Calculations on LaY4 (Cmmm, #65) with WC yield a density of electronic states g(E) within roughly 0.2 eV on either side of the Fermi level of 1.734 states/eV per atom.
With LDA, we obtain for RhCd3Cu4 (I4/mmm, #139) an atomic volume of 14 Å³ per atom.
Calculations on Mg2RuFeO6 (R3, #146) (R3 ordering, 100% unlike pairs) with PBEsol (remark: doubtful) yield an atomic volume of 10 Å³ per atom.
Calculations on C18H10Br2N2O4 (P21/c, #14) (at a pressure of 1 GPa) with rVV10 (remark: doubtful: the cell's symmetry or starting geometry may have kept it from a lower structure) yield a frequency of the lowest Γ-point optical mode (negative values denote imaginary frequencies) of 27.53 cm-1.
With PBEsol, we obtain for AuGaGeSe4 (I-4, #82) a calculated lowest direct bandgap of 0.552 eV.
Calculations on SrPbGe2O6 (Fm-3m, #225) (-0.75% axial strain in the [111] direction) with HSE06 yield an atomic volume of 11 Å³ per atom.
Calculations on Mg2ZnAs2 (Ibam) (-1.5% uniaxial strain along [001]) with r2SCAN yield an atomic volume of 20 Å³ per atom.
Calculations on TaRe3S5Te3 (P3m1, #156) with r2SCAN+D3(BJ) yield a crystallographic density Dx of 8.761 g/cm3, an average nearest-neighbor distance of 2.486 Å, an a of 3.295 Å and a mean distance between the rhenium site and the 6 closest atoms of 2.560 Å.
When MnS2 (Pa-3) is measured, the band gap is 2.0 eV (approximate value quoted from Zhou et al.). Calculations on manganese disulphide (MnS2) (P-3m1, #164) with HSE12s yield a calculated Eg of 0.0 eV.
With DD-RSH-CAM, we obtain for C2Cl4N3P (Cmcm, #63) a calculated Eg of 7.3 eV.
Calculations on VPtGe (P21/m, #11) with r2SCAN yield a compression modulus of 200 GPa.
With r2SCAN, we obtain for Ca4Zr3O10 (I4/mmm, #139) a crystallographic density Dx of 4.112 g/cm3, an average nearest-neighbor distance of 2.164 Å, an a of 4.111 Å, a length of lattice vector c of 28.38 Å and a mean first-shell distance at the Ca site of 2.849 Å.